Within PET-OMat-S (machine-learned potential), AuInSeTe in R3m is found to have a K$_{0}$ of 37 GPa.

Experiment gives Cu2NiSn (Fm-3m) a volume of 13.26 Å³/atom (diffraction). Cu$_{2}$NiSn in Cmcm was studied in GGA-PBE, where its mean atomic volume equals 14.0 Å³ per atom.

In the lab, TiO2 (rutile, P42/mnm) shows a mean surface energy of 2.2 J/m² (anhydrous surface). The (10-11) surface of TiO2 in P3121 (7.8 Å film) was studied in GGA-PBEsol, where its specific surface energy equals 0.28 J/m2.

Sc$_{2}$GaAlN$_{4}$ in Cm was studied in DFT-LDA, where its mean atomic volume equals 9.9 Å³ per atom.

In the lab, the (10-10) surface of ZnO (P63mc) shows an ionisation energy of 7.82 eV ((10-10) face). Within PBE0@PBE, the (10-10) surface of wurtzite ZnO in P63mc (14.2 Å film) is found to have an ionization potential of 7.77 eV.

Nb(001) in Im$\bar{3}$m (14.7 Å film) was studied in GGA-PBEsol, where its mean NN distance equals 2.779 Å, its slab thickness between the outermost nuclei equals 12.76 Å and its shortest nearest-neighbor distance equals 2.728 Å.

Within RPBE, Ta$_{6}$CN$_{5}$(010) in Amm2 (4.6 Å film) is found to have an E$_{vac}$ − E$_{F}$ of 4.05 eV.

Within GGA-PBE, Pd$_{2}$In$_{3}$(0001) in P$\bar{3}$m1 (16.9 Å film) is found to have a specific surface energy of 0.86 J/m2.